Calculated properties

Formula; Symmetry; System; experiment; Functional; Remark; Result
Sn2Si4CGe5; Cm; -; -; r²SCAN; -; "unit-cell parameter a 20.52 angstrom; b lattice parameter 3.881 angstrom; c-axis length 6.845 angstrom; density 4.681 g/cc; mean NN distance 2.315 angstrom; conventional unit-cell parameter β 109.4 deg"
ordered Mg0.125Zn0.875S0.75Se0.25; P3m1, #156; +3% biaxial strain in the (0001) plane, other dimensions held; -; HSE06; -; computed energy band gap 2.62 eV
Hf2 Ni3 Si4; Cmce, #64; -; -; optB88-vdW; -; average DOS within approximately ±0.4 eV of the Fermi level 0.407 states/eV per atom
Fe1 O2 Se2 Ta1; P2/m, #10; +1.5% uniaxial strain along [001]; -; PBEsol; -; "average DOS within approximately ±0.4 eV of the Fermi level 0.522 states/eV per atom; maximum local spin moment 3.081 μ_B; elastic strain energy 0.910 meV per atom; σ_uniaxial (tensile > 0) 1.294 GPa"
ordered Cd0.8Hg0.2S; I-4, #82; -; -; PBEsol; without LO-TO splitting; highest-frequency Γ mode without LO–TO splitting 289 cm⁻¹
21R-SiC; -; -0.75% uniaxial strain along [0001]; -; PBE; -; average transverse strain 0.068 %
NaFeHf2O6; I-42m; -; -; PBEsol; not the ground state; "density 7.379 g/cc; mean NN distance 2.106 angstrom; unit-cell parameter a 5.443 angstrom; c-axis length 8.080 angstrom; mean distance between the iron site and the 4 closest atoms 2.051 angstrom"
La1 Se1; Fm-3m, #225; on the lattice of LaS; unstrained La1 Se1 (Fm-3m): bulk modulus = 74 GPa (powder, synchrotron X-ray diffraction in a diamond anvil cell); LDA; -; compression modulus 131 GPa
LuBiAl2O6; P4/mmm; -; -; HSE06@PBE; -; computed energy band gap 4.28 eV
Si4CGe3; Amm2; -1.6% uniaxial strain along [010]; -; r²SCAN; doubtful; average DOS within approximately ±0.2 eV of the Fermi level 0.096 states/eV per atom
cubic RbNiF3; -; -; -; SevenNet-l3i5 (machine-learned potential); -; compression modulus 82 GPa
Sn2SiGe7C10; C2; +1.5% shear strain between [100] and [001]; -; HSE06; -; computed Eg^dir 2.158 eV
Bi1 Ga2 Sb1; R3m, #160; -; -; MACE-MPA-0 (machine-learned potential); without LO-TO splitting; highest-frequency Γ mode without LO–TO splitting 190 cm⁻¹
ordered Mg0.375Zn0.625O; Imm2, #44; +1.5% biaxial strain in the (010) plane; -; PBE; -; "maximum first-shell O–neighbour separation r_max 2.068 angstrom; strain along the (010) plane normal -1.477 %"
Ga1 Ir1 Th1; P-62m, #189; -; -; LAK; doubtful: it includes the strain energy of another functional's geometry; E_f -1.05 eV per atom
As2 In3 Sb1; Pm, #6; -; -; PBE+D3(BJ); doubtful: it includes the strain energy of another functional's geometry; E_f -0.11 eV per atom